First-principles data

We ran DFT (PBEsol) on HfRh4Ag2Si (P4/mmm) and found that its cell volume per atom is 15 A^3/atom.
We ran HSE06 hybrid DFT on HfSiO4 (hafnium silicate) (I41/amd, no. 141) (-0.5% uniaxial deformation along [001]) and found that its cell volume per atom is 11 A^3/atom. As measured, unstrained HfSiO4 (I41/amd) has a volume of 10.73 Å³/atom (diffraction).
When TiY5Zn6 (Immm, no. 71) is calculated with DFT (PBEsol), the cell volume per atom is 20 A^3/atom.
When InPt2SbTi2 (I-42d, no. 122) (+2.4% biaxial strain parallel to (001)) is calculated with MACE-MPA-0 (machine-learned potential), the cell volume per atom is 21 A^3/atom.
When C8HfMo2TaZr4 (C2/m, no. 12) (-1% biaxial strain parallel to (001)) is calculated with DFT (PBEsol), the cell volume per atom is 12 A^3/atom.
We ran vdW-DF-C09 on PdAu6Ga (I4/mmm) and found that its cell volume per atom is 17 A^3/atom.
When Co2FeRh (I-4m2, no. 119) is calculated with SevenNet-l3i5 (machine-learned potential), the cell volume per atom is 12 A^3/atom.
When ordered Ge1.5Si1.5C (Pm, no. 6) (+1% biaxial strain parallel to (001)) is calculated with GFN1-xTB (tight binding), the cell volume per atom is 18 A^3/atom.
We ran r2SCAN meta-GGA on H6RhY (R-3m, no. 166) and found that its cell volume per atom is 8 A^3/atom.
We ran MACE-MPA-0 (machine-learned potential) on In2La (P6/mmm, no. 191) and found that its cell volume per atom is 29 A^3/atom.
When ordered W0.75Mo0.25S2 (Imm2, no. 44) (pressure: 4 GPa) is calculated with MACE-MPA-0+D3(BJ) (machine-learned potential), the cell volume per atom is 17 A^3/atom.
When CdClI (C2/m) is calculated with vdW-DF2, the cell volume per atom is 34 A^3/atom.
We ran N12 on CrAs2 (Pnn2) and found that its cell volume per atom is 16 A^3/atom.
When NbNiSi3 (Cmmm, no. 65) is calculated with DFT-LDA, the cell volume per atom is 14 A^3/atom.
We ran r2SCAN meta-GGA on Na2SrO2 (P-3m1) and found that its cell volume per atom is 15 A^3/atom.
When InN2Zr3 (P63/mmc, no. 194) (pressure: 16 GPa) is calculated with PET-OMAD-S (machine-learned potential), the cell volume per atom is 14 A^3/atom.
We ran DFT (PBEsol) on FeP4Ru (P2/m, no. 10) (-1% biaxial strain parallel to (001)) and found that its cell volume per atom is 13 A^3/atom.
We ran r2SCAN meta-GGA on Ba2CaO6Ta (C2/m, no. 12) and found that its cell volume per atom is 15 A^3/atom.
We ran DFT (PBEsol) on AgCd2Cu3S4Si2Te4 (C2, no. 5) and found that its cell volume per atom is 23 A^3/atom.
When ordered Mg0.25Cd0.25Hg0.5S (P4mm, no. 99) is calculated with DFT (PBEsol), the cell volume per atom is 20 A^3/atom.
We ran r2SCAN meta-GGA on CNNb2 (P-3m1, no. 164) (+1.5% biaxial strain parallel to (10-10)) and found that its cell volume per atom is 11 A^3/atom.
When NV4 (Pm-3m, no. 221) (+1% biaxial strain parallel to (110)) is calculated with DFT-LDA, the cell volume per atom is 11 A^3/atom.
We ran PET-OMat-S (machine-learned potential) on NaRhSe2 (R-3m) and found that its cell volume per atom is 21 A^3/atom.
We ran r2SCAN meta-GGA on BiNNiO (P4/nmm, no. 129) (pressure: 12 GPa) and found that its cell volume per atom is 12 A^3/atom.